First-principles data

Compound, Space group, System, experiment, Theory, Remark, Result
zinc-blende FeO, F-43m, on the lattice of ZnO, "unstrained FeO (Fm-3m): Debye temperature = 493 K (298 K, from elastic constants)", PBEsol, -, elastic Debye temperature 192.9 K
NiSmRbTe₃, Cmcm, -, -, PBE, -, formation energy -1.10 eV/atom
AlNiLa₂O₆, P4/mmm, -, -, PBE, -, density of states within about 0.2 eV of the Fermi level 0.193 states/eV per atom
In3Al3N4P2, P3m1, at 9 GPa, -, r2SCAN, -, volume 15.0 Å³/atom
AuLi₂KO₂, P1, -, -, PBE+D3, doubtful: it includes the strain energy of another functional's geometry, energy relative to the I4mm order 58.88 meV/atom
Ta₃SiC₄, P4̄3m, -, -, PBEsol, -, volume 13.0 Å³/atom
L11 PtCo, R3̄m, -, PtCo (P4/mmm): formation enthalpy = -25 kJ/mol (thermochemical compilation), LAK, doubtful: it includes the strain energy of another functional's geometry, formation energy -0.13 eV/atom
CaMg2Sb2, P-3m1, +1.2% uniaxial strain along [1-100], unstrained CaMg2Sb2 (P-3m1): volume = 28.51 Å³/atom (diffraction), PBE, -, volume 29.0 Å³/atom
K6Si2O7, P21/c, "+4.5% biaxial strain in the (100) plane, other dimensions held", -, r2SCAN, -, mean distance to the nearest neighbour 2.082 Å; shortest distance from O to its first shell of neighbours 1.639 Å; longest distance from O to its first shell of neighbours 1.702 Å
ordered Al₀.₇₅Ga₀.₂₅As, P4̄3m, -1.5% biaxial strain in the (111) plane, -, PBEsol, without LO-TO splitting, highest zone-center phonon frequency 382 cm-1
SiGe7, Pmm2, -, -, PBE, -, formation energy 0.01 eV/atom
rock-salt lithium bromide, Fm3̄m, -, "LiBr (Fm-3m): highest zone-centre phonon = 171 cm⁻¹ (film, 295 K, far-infrared transmission minimum)", PBEsol, without LO-TO splitting, highest zone-center phonon frequency 180 cm-1